DFT results

r2SCAN0 gives SnHfS3Se in P3m1, no. 156 a calculated minimum direct band gap of 3.249 eV.

PET-OMat-S (machine-learned potential) gives Cd3HgS3Se in P3m1, no. 156 an incompressibility of 50 GPa.

In experiments on unstrained GaAs (F-43m), the hole mass is 0.45 m_e (valence band mass). PW91 gives zinc-blende GaAs in F-43m (-1% biaxial strain in the (110) plane) a reciprocal of the direction-averaged inverse hole effective mass of 0.086 m_0.

As measured, LiC (Immm) has a volume of 11.99 Å³/atom (diffraction). PBE gives LiC in Immm, no. 71 a V/N of 11.9 Å³ per atom.

PBE predicts that SnAu3 in P-6m2, no. 187 (remark: doubtful: it includes the strain energy of another functional's geometry) has a formation energy from the elements of 0.13 eV/atom.

PBEsol predicts that Cs2CuAsBr6 in P4/mmm (remark: doubtful) has a N(E) within ~0.2 eV of EF of 0.168 states/eV per atom.

HSEsol gives AlSc3N4 in Cmmm, no. 65 (biaxially strained by -0.8% in the (001) plane) a calculated band gap of 1.15 eV.

PBEsol predicts that LiAlS2 in P3m1 has a C33 of 57.96 GPa, a C44 of 11.89 GPa, a ν (Hill average) of 0.319, a vL (polycrystal) of 5.665 km s⁻¹, a transverse wave speed cT in a polycrystalline solid of 2.919 km s⁻¹ and a Debye temperature from elastic constants of 361.6 K.

PBE+U predicts that V3MnLi2O8 in P31c, no. 159 has a V/N of 10.8 Å³ per atom.

rVV10 predicts that MoWSn2S8 in Pmm2, no. 25 (biaxially strained by -1.5% in the (100) plane) has a V/N of 21.2 Å³ per atom.

AM05 gives Zr2TiN3 in P-3m1, no. 164 (using the HfZr2N3 cell parameters) a N(E) within ~0.2 eV of EF of 0.390 states/eV per atom.

LDA predicts that MoSeTe in P-6m2, no. 187 (ε_biax = +2% in the (0001) plane, all other strains zero) has a min. optical phonon freq. at Γ (imag. as negative) of 28.47 1/cm.

PBEsol gives Cd2Sb2O7 in Fd-3m a ν (Hill average) of 0.284, a vL (polycrystal) of 6.366 km s⁻¹, a transverse wave speed cT in a polycrystalline solid of 3.498 km s⁻¹ and a Debye temperature from elastic constants of 500.1 K.

LDA (VWN) gives potassium metal in R-3m, no. 166 (remark: doubtful: the k-mesh, or the interpolation on it, may be too coarse) a N(E) within ~0.2 eV of EF of 0.798 states/eV per atom and a ⟨vF⟩ of 7.208 10⁵ m/s.

rSCAN gives a sheet of BiCl3 (remark: doubtful: it includes the strain energy of another functional's geometry) a formation energy from the elements of -1.12 eV/atom.

When GaN (P63mc) is measured, the shear modulus is 118 GPa, the Young's modulus is 308 GPa (single crystal) and the Poisson's ratio is 0.18 (single crystal, 298 K). GFN1-xTB (tight binding) gives rock-salt GaN in Fm-3m a G_VRH of 64.83 GPa, a Young's modulus E in the Hill approximation of 163.0 GPa, a C11 of 203.0 GPa, a C12 of 66.45 GPa, a C44 of 62.62 GPa and a ν (Hill average) of 0.257.